Calculated properties

MgH$_2$O$_2$, point defect $\mathrm{Cd_{Mg}}$ in a sheet, 1/7 substitution by HSE06@PBE → electron affinity (EA) 1.07 eV
ordered HgSe$_{0.25}$Te$_{0.25}$S$_{0.5}$ in #25 by LDA → V/N 27.7 Å³ per atom
InGa$_2$Al$_3$As$_2$P$_4$ in #8 by PBE+D4 → formation enthalpy -0.41 eV per atom
K$_2$H$_4$PN in #6 by r2SCAN → V/N 18.1 Å³ per atom
SnMoO$_5$ in #26 by PET-OMAD-S (machine-learned potential) → V/N 15.9 Å³ per atom
famatinite-type Cu$_3$SbSe$_4$, point defect $\mathrm{S_{Se}}$, 1/16 substitution by PBE+D3(BJ) → density of states within about 0.4 eV of the Fermi energy 0.452 states/eV per atom
ZrSSe in #156, atomically thin sheet, 2-layer slab by HSE06@PBE (remark: doubtful) → electron affinity (EA) 4.86 eV
rutile GeO$_2$, neutral point defect $\mathrm{H_{i}}$, 24-atom host supercell by r2SCAN → calculated width of the largest electronic gap close to E$_F$ 2.505 eV, calculated energy of the lowest unoccupied state relative to the highest occupied state 0.000 eV [experiment: undoped GeO2 (rutile, P42/mnm): band gap = 4.68 eV]
Zr$_3$CN$_2$ in #164, point defect $\mathrm{Hf_{Zr}}$ (next to 3 C and 3 N), 1/12 substitution by PBEsol → density of states within about 0.4 eV of the Fermi energy 0.301 states/eV per atom
ZrSiTe in #129, atomically thin sheet, 2-layer slab by LDA → calculated band gap 0.00 eV
SnPt$_2$S$_6$ in #162, atomically thin sheet, 1-layer by HSE06@PBE → calculated smallest valence-to-conduction band gap at the same k-point 2.916 eV
ordered In$_{0.5}$Ga$_{0.5}$Se in #156, atomically thin sheet, 4-layer slab by LDA → orientationally averaged effective hole mass (harmonic average) 1.383 m₀
(010)-oriented HfSiO$_4$ surface in #65, 13.1 Å slab by PBEsol → IP 7.23 eV
In$_3$Al$_2$GaN$_6$ in #8 by PET-MAD-S 1.6+D3(BJ) (machine-learned potential) → G$_H$ 82.30 GPa, aggregate Young's modulus Y (VRH) 212.9 GPa, frequency of the highest optical mode at Γ in the computed cell 781.9 1/cm, enthalpy of mixing ΔH$_{mix}$ from the Cm end members InGaN$_2$ and InAlN$_2$ -3.425 meV atom⁻¹
ScGaAlN$_3$ in #156 by PBEsol → calculated width of the largest electronic gap close to E$_F$ 1.319 eV, calculated energy of the lowest unoccupied state relative to the highest occupied state 1.319 eV
(11-20)-oriented InGaNAs surface in #156, 5.6 Å slab by r2SCAN → IP 5.34 eV
Pt2GeSi, (100) film, about 7 Å thick (on the ordered crystal's own axes), with Sn for the outermost Ge by LDA → workfunction 4.94 eV
HfNF in Pmn21 by PBE → V/N 14.0 Å³ per atom
(001)-oriented CuAl$_4$ surface in #12, 5.9 Å slab by PBE+D3 → calculated band gap 0.00 eV
ordered Cd0.5Zn0.5Te in R3m, rhombohedral, boron dopant on a zinc site, 1 in 7 by PBE (remark: doubtful) → substitution energy 3.36 eV
(100)-oriented Hf$_2$Ta$_3$ surface in #12, 6.9 Å slab by rev-vdW-DF2 → specific surface energy 2.12 J m-2
YSc$_2$N$_3$ in #63, point defect $\mathrm{C_{N}}$ (next to 4 Sc and 2 Y), dopant: C, 8.33% by PBE (remark: doubtful) → cell spin magnetic moment 0.185 Bohr magnetons, maximum local spin moment 0.073 Bohr magnetons
AuInSn in R-3m, (0001) surface, 15.3 Å film by PBE → density of states within about 0.2 eV of the Fermi energy 0.408 states/eV per atom
PbCrO4 in P21/c, (001) surface, 10.4 Å film by PET-MAD-S 1.6 (machine-learned potential) → specific surface energy 0.27 J m-2
B20 CoGe in P213, Pd substituting for Co, 1 in 16 by PBE → unit-cell edge length a 4.666 Å, average distance from the dopant site to its 13 nearest neighbors 2.720 Å, volume change per atom 1.766 %
ordered Sn$_{0.5}$Ge$_{0.5}$O$_2$ in #113 by PBE0@PBE → calculated band gap 3.52 eV
MgZn$_5$O$_6$ in #157, neutral point defect $\mathrm{Mg_{Zn}}$ (site 2 of 2), pure-element reservoirs, 36-atom supercell by MACE-MPA-0 (machine-learned potential) → E$_f$ -2.40 eV
fcc Cu by r2SCAN → V/N 11.6 Å³ per atom [experiment: volume = 11.81 Å³/atom (diffraction)]
(110)-oriented TiCrN$_2$ surface in #123, 6.3 Å slab by PBE → specific surface energy 1.11 J m-2
(10-10)-oriented CoCu$_3$Sn$_4$ surface in #164, 10.4 Å slab by PBEsol → workfunction 4.31 eV
(010)-oriented PtNiSi$_2$ surface in #26, 5.8 Å slab by r²SCAN+SOC (remark: doubtful) → density of states within about 0.2 eV of the Fermi energy 0.608 states/eV per atom
(10-10)-oriented CoPd surface in #166, 4.6 Å slab by PBEsol → workfunction 4.85 eV